First-principles data

CSi3 in Fmm2 / DFT-PBE / N(E) within ~0.2 eV of EF: 0.114 states/eV per atom / Hill-averaged shear modulus GH: 65.29 GPa / modulus of elasticity (Hill average): 165.2 GPa
tetragonal Hf2LaNaO6 in P4/mmm / MACE-MPA-0 (machine-learned potential) (remark: without LO-TO splitting) / highest optical phonon frequency at Γ: 789 cm⁻¹
rhombohedral RbAsF6 in R-3 / GW (G0W0 from PBE) / calculated Eg^dir: 9.804 eV
cubic ordered CdSe0.25S0.75 in P-43m / DFT-PBEsol / Hill-averaged shear modulus GH: 16.82 GPa / modulus of elasticity (Hill average): 46.08 GPa / single-crystal elastic constant C11: 71.51 GPa / single-crystal elastic constant C12: 52.67 GPa / single-crystal elastic constant C44: 24.80 GPa
Sn5Ge in Cm, +1.2% biaxial strain in the (010) plane / PET-MAD-S 1.6 (machine-learned potential) / strain energy per atom: 1.864 meV per atom / average in-plane stress (tensile positive): 0.737 GPa
rhombohedral ordered AlP0.5As0.5 in R3m / DFT (LDA) / calculated Eg^dir: 2.063 eV
SiO2 in P3121, +2.4% biaxial strain in the (0001) plane / DFT-PBEsol / average volume per atom: 13.4 Å3/atom [measured: unstrained SiO2 (P3121): volume = 12.58 Å³/atom (diffraction)]
rhombohedral BiSb3SeTe5 in R3m, +0.75% uniaxial strain along [001] / PBE+D3(BJ) / c-axis length: 59.61 Å / mass per unit volume: 6.887 g/cc / mean nearest-neighbour (NN) spacing: 3.008 Å / shortest Bi nearest-neighbour distance: 3.042 Å / longest Bi bond length in the first coordination shell: 3.249 Å
Ni3Au4 in Cm, spins alternating (010) planes / DFT-PBEsol / net magnetization: 0.00 Bohr magnetons per atom
spinel Co2NiO4 in Fd-3m / DFT-r2SCAN / average volume per atom: 9.2 Å3/atom
Pb2TiSnO6 in P4mm / DFT-PBEsol / average volume per atom: 13.0 Å3/atom
orthorhombic ordered Mg0.5Zn0.5S0.5Se0.5 in Pmm2, +1% uniaxial strain along [001] / DFT-PBE / harmonic mean of the directional hole effective masses: 0.443 m_0 / strain energy per atom: 0.263 meV per atom / uniaxial stress (tension positive): 0.409 GPa
α-BeCl2, +2% biaxial strain in the (100) plane, other dimensions held / r2SCAN+D3(BJ) / average electron effective mass: 0.66 m_0
trigonal In2YLaO6 in P3m1, at 9 GPa / DFT-PBEsol / average volume per atom: 12.6 Å3/atom
orthorhombic ordered Ge0.5Sn0.5O2 in Cmmm, -3% uniaxial strain along [010] / DFT-PBEsol / strain energy per atom: 13.66 meV per atom / uniaxial stress (tension positive): -13.50 GPa
Mg3ZnO4 in Cmmm, -2.4% uniaxial strain along [010], other dimensions held / HSE06@PBE / calculated electronic band gap: 5.17 eV
ScInSTe2, 2D sheet / DFT-PBEsol / mean nearest-neighbour (NN) spacing: 2.738 Å / z_max − z_min of the atomic positions: 6.511 Å / cell length a: 4.032 Å / mean Sc-site bond distance (CN = 3): 2.513 Å
Sr2ZrHfO6 in Pmm2 / MACE-MPA-0 (machine-learned potential) / ΔEf: -3.44 eV atom⁻¹
WMoSe2Te2 in Pm / rev-vdW-DF2 / average volume per atom: 23.4 Å3/atom
tetragonal ZnAuMn2 in P4/mmm / DFT-PBEsol / ΔEf: 0.09 eV atom⁻¹
Al3NPAs in P3m1, +2% biaxial strain in the (0001) plane / DFT (LDA) / calculated electronic band gap: 0.00 eV
BaH2GeO4 in I-42d / DFT-r2SCAN / average volume per atom: 12.7 Å3/atom
monoclinic ordered In0.25Ga0.5Al0.25P in Cm / DFT-PBEsol / average volume per atom: 21.4 Å3/atom
monoclinic Sn3ZrO8 in P2 / MACE-MPA-0 (machine-learned potential) / average volume per atom: 12.5 Å3/atom
Pb5C4Ge in Imm2 / DFT-r2SCAN / ΔEf: 1.21 eV atom⁻¹
pyrochlore Ta2Cd2O7 / PBE0@PBE / calculated Eg^dir: 4.670 eV
Fe in Fm-3m / DFT-PBEsol (remark: doubtful) / Debye temperature (elastic): 703.9 K [measured: Fe (Im-3m): Debye temperature = 464 K (single crystal, from elastic constants, from literature single-crystal elastic constants)]
Co3Zn2 in R-3m, spins alternating (11-20) planes / DFT-PBE / average volume per atom: 11.7 Å3/atom
HfSnS2Se2 in P3m1 / PBE+D3(BJ) / average volume per atom: 23.7 Å3/atom
tetragonal Cu2YLaSb4 in P4mm, +2.4% biaxial strain in the (110) plane / SevenNet-l3i5 (machine-learned potential) / strain energy per atom: 7.381 meV per atom / average in-plane stress (tensile positive): 1.988 GPa
rhombohedral HfTi3CN3 in R3m, +4.5% biaxial strain in the (0001) plane, other dimensions held / PET-OMAD-S (machine-learned potential) / strain energy per atom: 67.46 meV per atom / average in-plane stress (tensile positive): 21.89 GPa
Ga3Al5As8 in P3m1, +2.4% biaxial strain in the (11-20) plane, other dimensions held / DFT (LDA) / harmonic mean of the directional hole effective masses: 0.147 m_0 / strain energy per atom: 13.87 meV per atom / average in-plane stress (tensile positive): 3.949 GPa